Simulation summary

SrAcOsO6 (P-31c, #163) by r²SCAN -> saturation magnetisation μ_0M_s 0.084 T, spin polarization of the density of states at the Fermi level 100 %
CaCo2(PO4)2 (C2/c, #15) by r2SCAN+U -> saturation magnetisation μ_0M_s 0.22 T
Ni4Pt5Ag (P4/mmm, #123) by r²SCAN -> saturation magnetisation μ_0M_s 0.46 T, spin polarization of the density of states at the Fermi level -57 %
Fe2Ni5Si (Pbam, #55) by r²SCAN -> saturation magnetisation μ_0M_s 1.22 T, spin polarization of the density of states at the Fermi level -62 %
InTiSe2 (R-3m, #166) by r²SCAN -> saturation magnetisation μ_0M_s 0.023 T, spin polarization of the density of states at the Fermi level 21 %
TiNiIrPt (Pmmm, #47) by r²SCAN -> saturation magnetisation μ_0M_s 0.15 T, spin polarization of the density of states at the Fermi level -45 %
Cs2UI4Cl2 (C2/m, #12) by r2SCAN+U -> saturation magnetisation μ_0M_s 0.059 T
CsMnZrS3 (Cmcm, #63) by r2SCAN+rVV10 -> saturation magnetisation μ_0M_s 0.32 T, spin polarization of the density of states at the Fermi level -100 %
Co4Rh (I4/m, #87) by r²SCAN -> saturation magnetisation μ_0M_s 1.77 T, spin polarization of the density of states at the Fermi level -67 %
Zr4IrAu (F-43m, #216) by r²SCAN -> saturation magnetisation μ_0M_s 0.051 T, spin polarization of the density of states at the Fermi level 17 %
KUVCl6 (P-31c, #163) by r2SCAN+U+rVV10 -> saturation magnetisation μ_0M_s 0.26 T
Sr6GaN2 (C2/m, #12) by r2SCAN+rVV10 -> saturation magnetisation μ_0M_s 0.032 T, spin polarization of the density of states at the Fermi level 33 %
UCoAl (P-62m, #189) by r²SCAN -> saturation magnetisation μ_0M_s 0.39 T, spin polarization of the density of states at the Fermi level 1 %
EuZn2As2 (P-3m1, #164) by r²SCAN -> saturation magnetisation μ_0M_s 0.75 T, spin polarization of the density of states at the Fermi level 86 % [measured: saturation moment per atom 1.4 μB (trigonal, single crystal, 2 K, VSM magnetization)]
La4SnP2 (I-42d, #122) by r2SCAN+rVV10 -> saturation magnetisation μ_0M_s 0.015 T, spin polarization of the density of states at the Fermi level -3 %
VS2 (R-3m, #166) by r2SCAN+rVV10 -> saturation magnetisation μ_0M_s 0.22 T, spin polarization of the density of states at the Fermi level 51 %
KNaWBr6 (P-31c, #163) by r2SCAN+U+rVV10 -> saturation magnetisation μ_0M_s 0.079 T
Sr6Ca2MnFe7O24 (Cmm2) by r2SCAN+U -> saturation magnetisation μ_0M_s 0.80 T, spin polarization of the density of states at the Fermi level 78 %
CuZnMo2O8 (P1, #1) by r²SCAN -> saturation magnetisation μ_0M_s 0.068 T
K3Ag2VCl9 (P-3m1) by r2SCAN+U+rVV10 -> saturation magnetisation μ_0M_s 0.092 T, spin polarization of the density of states at the Fermi level -94 %
FeP3 (Im-3, #204) by r²SCAN -> saturation magnetisation μ_0M_s 0.18 T, spin polarization of the density of states at the Fermi level -64 %
SrPdGaAl (R3m, #160) by r²SCAN -> saturation magnetisation μ_0M_s 0.084 T, spin polarization of the density of states at the Fermi level 43 %
Ba2SrZn (P4/mmm, #123) by r²SCAN -> saturation magnetisation μ_0M_s 0.033 T, spin polarization of the density of states at the Fermi level -21 %
TlPu3F10 (C2/m, #12) by r²SCAN -> saturation magnetisation μ_0M_s 0.78 T